Crystal, Symmetry, Case, Functional, Remark, Result, experiment
Bi2SeTe2, -, "freestanding sheet, +0.8% in-plane biaxial strain", LDA, -, electron affinity 4.87 eV, -
monoclinic Al3GaIn2P6, No. 8, -, PBEsol, -, direction-averaged hole mass m_h (harmonic mean) 0.254 mₑ, -
In2Sb2SeTe5, -, freestanding sheet, HSE06, "doubtful: the step to a band edge, which was taken from another method's bands, may not hold here", E_vac − E_F 5.08 eV, -
Mo2PtSe2Te4, P3m1, -, rev-vdW-DF2, -, D_calc 8.000 g/cm^3; mean distance to the closest neighbouring atom 2.654 angstrom; length of lattice vector a 3.548 angstrom; c 20.09 angstrom; mean distance between the molybdenum site and the 6 closest atoms 2.671 angstrom, -
rhombohedral zirconium orthogermanate, No. 166, -, r2SCAN, -, D_calc 2.460 g/cm^3; mean distance to the closest neighbouring atom 1.787 angstrom; length of lattice vector a 6.034 angstrom; c 29.27 angstrom; mean distance between the zirconium site and the 4 closest atoms 1.950 angstrom, -
YAg2B2C, I4/mmm, -, PW91, -, calculated bandgap energy 0.00 eV, -
diamond cubic elemental tin, -, -, r2SCAN, -, average volume per atom 35.4 A^3/atom, volume = 34.19 Å³/atom (diffraction)
rhombohedral cadmium dichloride, No. 166, ε_biax = +3% in the (0001) plane, LDA, -, strain energy 8.972 meV atom⁻¹; direction-averaged in-plane stress σ_ip (positive for tension) 2.054 GPa, -
InGa2Al3N6, Cm, -2.4% biaxial strain in the (010) plane, PBE, -, average volume per atom 11.5 A^3/atom, -
B1 barium monoselenide, -, -, rev-vdW-DF2, -, average volume per atom 36.4 A^3/atom, volume = 35.94 Å³/atom (diffraction)
Ti3VO8, P63mc, -, LDA, doubtful: it includes the strain energy of another functional's geometry, energy per atom referenced to the orthorhombic Cmmm polymorph (form 1) 106.4 meV atom⁻¹, -
orthorhombic GePt2Si, No. 51, ε_biax = -2% in the (001) plane, r2SCAN, -, average volume per atom 14.9 A^3/atom, -
tetragonal neodymium copper oxide, No. 139, -, LDA, -, D(E) averaged from about 0.2 eV below to about 0.2 eV above E_F 2.676 states/eV per atom; spin polarisation in the vicinity of the Fermi level 97.27 %; maximum spin magnetic moment on a single atom 2.704 μ_B, "ordered moment = 1.3 μB (for Nd, roughly, at 0.4 K, by neutron scattering, on a single crystal)"
face-centered cubic platinum, -, -, SCAN, -, c44 40.07 GPa, "C44 = 73.4 GPa (single crystal, 300 K, inelastic X-ray scattering)"
orthorhombic Mo3Se8W, No. 25, ε_biax = +1.5% in the (010) plane, PBE+D3(BJ), -, length of lattice vector a 3.325 angstrom; cell length b 12.65 angstrom; c 5.760 angstrom; D_calc 7.562 g/cm^3; mean distance to the closest neighbouring atom 2.537 angstrom; shortest Se–neighbor distance in the first coordination shell 2.536 angstrom, -
MnCoNi2, Pmmm, -3% uniaxial strain along [100], MEAM (force field), -, strain energy 7.451 meV atom⁻¹; stress along the uniaxial loading direction (positive for tension) -7.362 GPa, -
Ag, I4/mmm, -, vdW-DF2, -, D(E) averaged from about 0.4 eV below to about 0.4 eV above E_F 0.269 states/eV per atom, -
MoReS4, -, freestanding sheet, PBEsol, -, electron affinity 4.41 eV, -
NbTi3Si4, Pmmm, "+1.5% biaxial strain in the (100) plane, other dimensions held", PBE, -, D(E) averaged from about 0.2 eV below to about 0.2 eV above E_F 0.634 states/eV per atom; strain energy 5.782 meV atom⁻¹; direction-averaged in-plane stress σ_ip (positive for tension) 4.297 GPa, -
rhombohedral As3Ga2In2P, No. 160, -, GFN1-xTB (tight binding), -, average volume per atom 24.7 A^3/atom, -
InAl2N3, Cc, -0.75% biaxial strain in the (010) plane, PBEsol, -, CBM effective mass 0.24 mₑ, -
AlBN2, C2/m, -, rev-vdW-DF2, -, average volume per atom 10.9 A^3/atom, -
TiIn2, I4/mmm, -, r2SCAN, doubtful, D(E) averaged from about 0.2 eV below to about 0.2 eV above E_F 0.410 states/eV per atom, -
rhombohedral Fe4MnNi2, No. 166, -, PET-OMat-S (machine-learned potential), -, E_form 0.10 eV atom⁻¹, -
monoclinic GePdPt3Si3, No. 6, ε_biax = +1.5% in the (010) plane, PBE, -, D(E) averaged from about 0.2 eV below to about 0.2 eV above E_F 0.269 states/eV per atom; strain energy 4.463 meV atom⁻¹; direction-averaged in-plane stress σ_ip (positive for tension) 2.889 GPa, -
ZnSnO3, C2/m, -, SevenNet-l3i5 (machine-learned potential), without LO-TO splitting, highest Γ-point phonon frequency 648 cm⁻¹, -
monoclinic zirconium chloride, No. 13, at p = 1.5 GPa, HSE06, -, calculated E_g (direct) 4.617 eV, -
rock-salt lithium hydride, -, -3% axial strain in the [110] direction, PBE+D3(BJ), without LO-TO splitting, highest Γ-point phonon frequency 745 cm⁻¹, unstrained LiH (Fm-3m): highest zone-centre phonon = 592.4 cm⁻¹
rock-salt rubidium bromide, -, -, r²SCAN+D3(BJ), -, average volume per atom 40.4 A^3/atom, volume = 40.65 Å³/atom (diffraction)
rhombohedral FeNi, No. 166, -, SevenNet-l3i5 (machine-learned potential), -, average volume per atom 11.3 A^3/atom, FeNi (P4/mmm): volume = 11.49 Å³/atom (diffraction)
tetragonal HfO8V3, No. 115, -, mBJ, -, maximum spin magnetic moment on a single atom 0.916 μ_B, -
alpha-bismuth iron oxide, -, ε_biax = +1.5% in the (0001) plane, SevenNet-l3i5 (machine-learned potential), -, average volume per atom 13.2 A^3/atom, unstrained BiFeO3 (R3c): volume = 12.48 Å³/atom (diffraction)